DFT results

crystal	symmetry	functional	remark	result	lab value
trigonal ordered Ga$_{0.5}$Al$_{0.5}$N	#156	GGA-PBEsol	-	lowest optical phonon at the zone centre (negative if imaginary) 181.2 cm⁻¹; mean electronic relative permittivity 5.129; long-wavelength refractive index (mean over directions) 2.265; birefringence (extraordinary less ordinary index) 0.040	Ga0.5Al0.5N (alloy, P63mc): electronic permittivity = 4.4 (film, in the basal plane, infrared ellipsometry)
trigonal WGe$_2$SiO$_8$	#143	LAK	doubtful: it includes the strain energy of another functional's geometry	formation energy -2.06 eV/atom	-